According to r2SCAN, Hf2AgAu (P4mm) has an energy of formation of -0.35 eV/atom.
According to r2SCAN+rVV10, 1T-titanium diselenide has a plasma frequency of 1.64 eV, a rms Fermi velocity of 3.64 ×10⁵ m/s, a resistivity times mean free path of 76.4 ×10⁻¹⁶ Ω m², a lowest plasma frequency of 0.62 eV, a highest plasma frequency of 1.96 eV and a resistivity times mean free path along best axis of 56.2 ×10⁻¹⁶ Ω m². Experimentally, TiSe2 (P-3m1) has a plasma energy of 0.992 eV (single crystal, in the basal plane, 300 K, Drude-Lorentz fit to infrared reflectance).